formula, space group, system, method, remark, result, measured
CdGa3, Cmmm, -, r2SCAN, -, DOS near E_F (about ±0.2 eV) 0.342 states/eV per atom, -
molybdenum diphosphide, C2/m, -, TPSS, -, DOS near E_F (about ±0.2 eV) 0.242 states/eV per atom, -
Eu2AuGe, Fm-3m, +0.75% shear strain between [001] and [110], LDA (VWN), -, DOS near E_F (about ±0.2 eV) 2.907 states/eV per atom; average Fermi velocity 0.931 10⁵ m/s; spin polarization near the Fermi level 82.66 %; maximum site-projected spin moment 6.646 Bohr magnetons, -
Ni3InSn2, P6/mmm, -, HSE06, -, DOS near E_F (about ±0.2 eV) 0.201 states/eV per atom, -
Co4CuNiAl2, Cmmm, -, PBEsol, -, DOS near E_F (about ±0.2 eV) 1.331 states/eV per atom; spin polarization near the Fermi level -67.18 %; maximum site-projected spin moment 1.083 Bohr magnetons; magnetocrystalline anisotropy energy (positive for an easy axis) -0.035 meV/atom; K_u -0.511 MJ/m³; orbital magnetic moment of the most magnetic element 0.066 Bohr magnetons, -
DyCu2Si2, I4/mmm, -1% uniaxial strain along [001], PBEsol+SOC, "doubtful: the cells may be in different spin or electronic states, so their differences needn't come from the stated change", DOS near E_F (about ±0.2 eV) 1.590 states/eV per atom; magnitude of the largest atomic orbital magnetic moment 2.829 Bohr magnetons, -
Zr2Ir2Al3Ga, Cm, +1% biaxial strain in the (010) plane, PBEsol, -, DOS near E_F (about ±0.2 eV) 0.477 states/eV per atom; E_strained − E_unstrained 2.069 meV/atom; average in-plane stress (tensile positive) 1.914 GPa, -
MnGa4, Im-3m, -1% biaxial strain in the (110) plane, PBEsol+SOC, not the ground state, DOS near E_F (about ±0.2 eV) 0.445 states/eV per atom; maximum site-projected spin moment 0.566 Bohr magnetons; magnitude of the largest atomic orbital magnetic moment 0.005 Bohr magnetons, "unstrained MnGa4 (cubic PtHg4 type, Im-3m): ordered moment 0.8 μB (for Mn, 1.5 K, neutron powder diffraction)"
GdAuCu4, F-43m, -, PBEsol+SOC, -, DOS near E_F (about ±0.2 eV) 0.513 states/eV per atom, -
Co3AgAl4, P4/mmm, -, AM05, -, DOS near E_F (about ±0.2 eV) 0.501 states/eV per atom, -
BaAg2VTeS2Se, P1, -, PBEsol, -, DOS near E_F (about ±0.2 eV) 0.429 states/eV per atom; spin polarization near the Fermi level 99.94 %; maximum site-projected spin moment 1.015 Bohr magnetons, -
AgCu7, P-6m2, at 6 GPa, r2SCAN, -, DOS near E_F (about ±0.2 eV) 0.294 states/eV per atom, -